Computed values

| Compound | Space group | Theory | Remark | V/N [Å³ per atom] | lab value |
|---|---|---|---|---|---|
| AgTi₂ | No. 139 | revPBE | - | 17.8 | - |
| alpha-cadmium phosphide | No. 137 | revPBE+D3 | - | 23.0 | Cd3P2 (Pn-3m): volume 22.25 Å³/atom (diffraction) |
| BaHgSe2 | Pmc21 | PBE | - | 32.4 | volume 30.76 Å³/atom (153 K, diffraction) |
| Ga₄Se₇Sn | No. 7 | r2SCAN | - | 27.1 | volume 26.25 Å³/atom (293 K, diffraction) |
| Pb₃Sc₅ | No. 193 | AM05 | - | 23.6 | volume 23.90 Å³/atom (diffraction) |
| chalcopyrite silver gallium sulfide | - | revTPSS | - | 21.7 | volume 21.30 Å³/atom (diffraction) |
| WOCl₄ (tungsten oxytetrachloride) | No. 79 | rVV10 | - | 23.1 | volume 23.94 Å³/atom (diffraction) |
| Cs3Bi2I6Cl3 | P-3m1 | revTPSS | - | 43.9 | - |
| monazite europium phosphate | - | AM05 | - | 12.0 | volume 11.73 Å³/atom (diffraction) |
| hexagonal vanadium disilicide | - | r2SCAN | - | 12.5 | volume 12.82 Å³/atom (diffraction) |
| marcasite chromium diantimonide | - | vdW-DF-cx | - | 22.2 | volume 22.59 Å³/atom (diffraction) |
| CsSe₃YZn | No. 63 | optB86b-vdW | - | 29.6 | volume 29.82 Å³/atom (153 K, diffraction) |
| gillespite I (BaFeO₁₀Si₄) | - | PBE+D3 | D3 may have made this false | 14.5 | volume 14.19 Å³/atom (diffraction) |
| LiNb₃O₈ (lithium triniobate) | No. 14 | r2SCAN+rVV10 | - | 11.3 | volume 11.40 Å³/atom (diffraction) |
| LBO (lithium triborate) | - | r2SCAN0 | - | 8.7 | volume 9.09 Å³/atom (98 K, diffraction) |
| cubic Laves phase LaAl2 | Fd-3m | PBEsol, at 300 K with vibrations, on the crystal relaxed again in that | - | 22.1 | - |
| cubic scandium oxide | No. 206 | LAK | - | 12.1 | volume 11.89 Å³/atom (296 K, diffraction) |
| ErFeO₃ (erbium orthoferrite) | No. 62 | PBE0 | - | 11.0 | volume 11.15 Å³/atom (diffraction) |
| cubic SrF2 | Fm-3m | PBE+D3 | - | 16.4 | volume 15.54 Å³/atom (diffraction) |
| Bi₇F₁₁O₅ | No. 5 | r2SCANh | - | 14.8 | volume 14.85 Å³/atom (293 K, diffraction) |
| Sr-åkermanite (Sr2MgSi2O7) | P-421m | MS2 | - | 13.8 | volume 13.81 Å³/atom (293 K, diffraction) |
| RuGa2 | Fddd | MACE-MPA-0 (a learned potential that was trained on PBE), at its own relaxed structure and not DFT's | - | 14.4 | - |
| Cu₂O₂Pb | No. 15 | PBEsol | - | 14.6 | volume 15.08 Å³/atom (diffraction) |
| UAs₂ (uranium diarsenide) | No. 129 | vdW-DF-cx | - | 20.4 | volume 21.15 Å³/atom (diffraction) |
| seligmannite (AsCuPbS₃) | - | optB86b-vdW | - | 22.4 | volume 22.49 Å³/atom (diffraction) |
| K₄Si₂₃ clathrate | - | r2SCAN+D4 | - | 20.0 | volume 20.24 Å³/atom (diffraction) |
| Ca₂Ge (dicalcium germanide) | No. 62 | revTPSS | - | 27.6 | Ca2Ge (P63mc): volume 31.39 Å³/atom (diffraction) |
| CoB (cobalt monoboride) | No. 62 | PBE | - | 7.7 | volume 7.86 Å³/atom (diffraction) |
| double perovskite barium zinc tungstate | - | PBE+U | - | 13.8 | volume 13.37 Å³/atom (diffraction) |
| AlO₈Te₂V | No. 14 | optB86b-vdW | - | 12.8 | volume 13.05 Å³/atom (298 K, diffraction) |
| TiOBr (titanium oxybromide) | No. 59 | B3LYP | it relaxed far from the starting structure | 29.6 | volume 18.77 Å³/atom (diffraction) |
| ZrB₁₂ (zirconium dodecaboride) | No. 225 | B3LYP | - | 7.8 | volume 7.81 Å³/atom (140 K, diffraction) |